At the vdW-DF2 level, Cd5ZnS4Se2 [Cm] shows a theoretical widest gap near the Fermi level of 0.718 eV and a theoretical gap between filled and empty levels of 0.718 eV.
According to DFT-HSE06, neutral V_H in LiBaOH [P4/nmm] (simulation box of 32 atoms) has a theoretical widest gap near the Fermi level of 2.359 eV, a theoretical gap between filled and empty levels of 1.140 eV, a net spin moment of the cell of 1 μB and a largest spin moment on one atom of 0.013 μB.
At the DSH level, Ni substituting for Si in ZnSiO3 [Ibam] (1 in 8) (remark: doubtful) shows a theoretical widest gap near the Fermi level of 3.569 eV.
Experiment gives MoTe2 (P63/mmc) a band gap of 1.0 eV (indirect, bulk). At the DFT-HSE06 level, alpha-molybdenum ditelluride shows a theoretical widest gap near the Fermi level of 1.187 eV and a theoretical gap between filled and empty levels of 1.187 eV.
At the DD-PBE0 level, N_O in Ba2LaTaO6 [R-3] (1 in every 18 substituted) shows a theoretical widest gap near the Fermi level of 2.585 eV, a theoretical gap between filled and empty levels of 2.585 eV, a net spin moment of the cell of 1 μB and a largest spin moment on one atom of 0.698 μB.
At the DFT-r2SCAN level, neutral Mn_Sn in ZnMn2SnO6 [R3] (simulation box of 40 atoms) shows a theoretical widest gap near the Fermi level of 0.534 eV and a theoretical gap between filled and empty levels of 0.514 eV.
According to DFT-HSE06, Ge substituting for Hf (site 1 of 2) in Hf3ZrO8 [C2/m] (1 in 12) has a theoretical widest gap near the Fermi level of 4.835 eV and a theoretical gap between filled and empty levels of 4.835 eV.
At the SOGGA level, neutral Sc_Mo in Sc2MoO6 [P42/mnm] (simulation box of 36 atoms) (remark: doubtful: the moment doesn't fit the electron count, so bands are partly filled on this k-mesh) shows a theoretical widest gap near the Fermi level of 1.766 eV and a theoretical gap between filled and empty levels of 0.000 eV.
At the SCAN level, AgHS [C2/m] shows a theoretical widest gap near the Fermi level of 0.840 eV and a theoretical gap between filled and empty levels of 0.840 eV.
According to DFT-HSE06, Al substituting for Mn (site 2 of 2) in MnBi2S4 [P-1] (1 in 4) (remark: not the ground state) has a theoretical widest gap near the Fermi level of 1.520 eV, a theoretical gap between filled and empty levels of 0.000 eV, a net spin moment of the cell of 14 μB and a largest spin moment on one atom of 4.490 μB.
At the DFT-HSE06 level, InGa5P6 [R3] shows a theoretical widest gap near the Fermi level of 2.013 eV and a theoretical gap between filled and empty levels of 2.013 eV.
In the lab, undoped Al2SiO5 (andalusite, Pnnm) shows a band gap of 9.2 eV (300 K, normal-incidence specular reflectance). At the MS2 level, Ge_Si in andalusite (Al2SiO5) (1 in every 4 substituted) shows a theoretical widest gap near the Fermi level of 5.023 eV and a theoretical gap between filled and empty levels of 5.023 eV.
In experiments on undoped MgSiP2 (chalcopyrite, I-42d), the band gap is 2.03 eV (298 K, pseudodirect, E perpendicular to c, photoconductivity). According to r2SCANh, Nb_Mg in chalcopyrite magnesium silicon phosphide (1 in every 10 substituted) (remark: doubtful: the moment doesn't fit the electron count, so bands are partly filled on this k-mesh) has a theoretical widest gap near the Fermi level of 0.828 eV, a theoretical gap between filled and empty levels of 0.000 eV, a net spin moment of the cell of 1.25 μB and a largest spin moment on one atom of 0.752 μB.
When Li2O (Fm-3m) is measured, the band gap is 8.0 eV. At the DD-RSH-CAM level, α-lithium oxide shows a theoretical widest gap near the Fermi level of 9.121 eV and a theoretical gap between filled and empty levels of 9.121 eV.
At the DD-r2SCANH level, ordered In0.5Ga0.5P0.25As0.75 [Pm] shows a theoretical widest gap near the Fermi level of 0.925 eV and a theoretical gap between filled and empty levels of 0.925 eV.
Experiment gives undoped AgAlSnSe4 (tetragonal) a band gap of 1.85 eV. According to DFT-HSE06, I_Se in AgAlSnSe4 [I-4] (1 in every 20 substituted) has a theoretical widest gap near the Fermi level of 1.102 eV, a theoretical gap between filled and empty levels of 0.638 eV, a net spin moment of the cell of 1 μB and a largest spin moment on one atom of 0.194 μB.
Measurements on NbS3 (P-1) find a band gap of 1.0 eV (photoconduction edge). At the DFT-HSE06 level, niobium trisulfide-I shows a theoretical widest gap near the Fermi level of 1.090 eV and a theoretical gap between filled and empty levels of 1.090 eV.
At the DFT-HSE06 level, Mg3GeSi4N8 [C2] shows a theoretical widest gap near the Fermi level of 1.364 eV and a theoretical gap between filled and empty levels of 0.760 eV.
At the GW (G₀W₀@PBEsol) level, neutral Na_Ag in K2NaAg3C6N6 [P-31m] (simulation box of 36 atoms) shows a theoretical widest gap near the Fermi level of 4.562 eV and a theoretical gap between filled and empty levels of 4.562 eV.
In the lab, BaSe3 (P-421m) shows a band gap of 1.6 eV (powder, optical absorption edge). At the DFT-HSE06 level, BaSe3 (barium triselenide) [Cmcm] shows a theoretical widest gap near the Fermi level of 1.076 eV and a theoretical gap between filled and empty levels of 1.076 eV.
Experimentally, undoped LiMgN (alloy, Fm-3m) has a band gap of 3.3 eV. According to DFT-HSE06, neutral V_N in half-Heusler lithium magnesium nitride (simulation box of 48 atoms) has a theoretical widest gap near the Fermi level of 2.642 eV and a theoretical gap between filled and empty levels of 0.000 eV.
Measurements on undoped LiH3Se2O6 (Pc) find an optical gap of 4.9 eV (single crystal, 293 K, optical absorption edge). According to r2SCAN0, a neutral O vacancy (site 3 of 6) in LiH3Se2O6 [Pc] (48-atom cell) has a theoretical widest gap near the Fermi level of 5.593 eV and a theoretical gap between filled and empty levels of 5.593 eV.
According to DFT-HSE06, a neutral As vacancy in Na2ThAs2 [P-3m1] (45-atom cell) has a theoretical widest gap near the Fermi level of 0.815 eV and a theoretical gap between filled and empty levels of 0.000 eV.
At the DFT-HSE06 level, MgAs2O6 [P-31m] shows a theoretical widest gap near the Fermi level of 5.215 eV and a theoretical gap between filled and empty levels of 5.215 eV.
At the DFT-r2SCAN level, Ga_Ca in pyrochlore calcium pyrotantalate (1 in every 8 substituted) shows a theoretical widest gap near the Fermi level of 3.184 eV and a theoretical gap between filled and empty levels of 0.000 eV.
According to HISS, La2YLuO6 [P21/c] has a theoretical widest gap near the Fermi level of 7.205 eV and a theoretical gap between filled and empty levels of 7.205 eV.
Experimentally, Sc2S3 (Fddd) has an optical gap of 2.53 eV (at an unstated temperature, by diffuse reflectance, on a powder). At the DFT-HSE06 level, Sc2S3 [R-3c] shows a theoretical widest gap near the Fermi level of 2.584 eV and a theoretical gap between filled and empty levels of 2.584 eV.
At the r2SCAN+SOC level, Tl substituting for In in ScInF4 [C2/c] (1 in 6) shows a theoretical widest gap near the Fermi level of 3.028 eV and a theoretical gap between filled and empty levels of 3.028 eV.
Measurements on undoped Cd0.75Zn0.25O (alloy, Fm-3m) find an optical gap of 2.8 eV. At the LC-ωPBE level, P_O (site 2 of 3) in ordered Cd0.75Zn0.25O [Pmn21] (1 in every 16 substituted) shows a theoretical widest gap near the Fermi level of 5.789 eV, a theoretical gap between filled and empty levels of 5.789 eV, a net spin moment of the cell of 1 μB and a largest spin moment on one atom of 0.407 μB.
According to DFT-r2SCAN, Sc3GaAl2N6 [Pm] has a theoretical widest gap near the Fermi level of 1.338 eV and a theoretical gap between filled and empty levels of 1.338 eV.
In experiments on Sr3Ti2O7 (I4/mmm), the band gap is 3.44 eV (powder, 295 K, diffuse reflectance). According to DFT-PBEsol, Ruddlesden–Popper Sr3Ti2O7 has a theoretical widest gap near the Fermi level of 1.891 eV and a theoretical gap between filled and empty levels of 1.891 eV.
At the DFT-HSE06 level, Pb_Sn in kesterite silver zinc tin sulfide (1 in every 4 substituted) (remark: doubtful) shows a theoretical widest gap near the Fermi level of 1.177 eV.